DFT results

Within AM05, MgAl5 in P-62m, #189 (with the lattice vectors of MgGa5) (remark: doubtful) is found to have an electronic density of states near the Fermi level (within about 0.2 eV) of 0.433 states/eV per atom. KAuSe in Pnma, #62 was studied in DFT (PBEsol), where its bulk modulus B equals 9 GPa. zirconium molybdate in C2/m, #12 was studied in PET-OMat-S+D3(BJ) (machine-learned potential), where its cell volume per atom equals 15.4 Å3/atom. In experiments on ZrMo2O8 (C2/c), the volume is 13.00 Å³/atom (diffraction). MgS in F-43m was studied in r2SCAN+D4, where its cell volume per atom equals 22.5 Å3/atom. As measured, MgS (Fm-3m) has a volume of 17.61 Å³/atom (diffraction). VCr7 in I4/mmm, #139 was studied in DFT (PBEsol), where its C33 equals 520.1 GPa, its C44 equals 97.53 GPa, its Poisson's ratio νH in the Hill approximation equals 0.300, its longitudinal sound speed in the polycrystalline material equals 7.611 km s⁻¹, its isotropic aggregate VS equals 4.071 km s⁻¹ and its elastic Debye temperature θD equals 602.7 K. InGa4AlSb6 in P3m1, #156 (uniaxially strained by -3% along [11-20]) was studied in DFT (PBEsol), where its E_strained − E_unstrained equals 6.097 meV/atom and its axial stress under uniaxial loading (tensile positive) equals -2.314 GPa. Ta3Pt4 in I4/mmm, #139 was studied in MACE-MPA-0 (machine-learned potential), where its cell volume per atom equals 16.6 Å3/atom. YbCo2 in I41/amd, #141 was studied in HSE06 hybrid DFT, where its net magnetic moment μ equals 0.96 μB per atom. Within HSE06 hybrid DFT, CsRbOsO4 in I-4, #82 is found to have a cell volume per atom of 27.8 Å3/atom. Within HSE06 hybrid DFT, Ca2SnO4 in Pbam is found to have a calculated Eg of 4.50 eV. Measurements on Ca2SnO4 (Pbam) find a band gap of 5.05 eV. Within DFT-LDA, lanthanum digermanide in I41/amd, #141 (with the lattice vectors of LaSi2) is found to have a softest optical mode frequency at q = 0 (negative if unstable) of 73.43 cm-1. Within DFT (PBEsol), InZn2 in R-3m, #166 (remark: without LO-TO splitting) is found to have a highest Γ-point phonon frequency of 186 cm-1.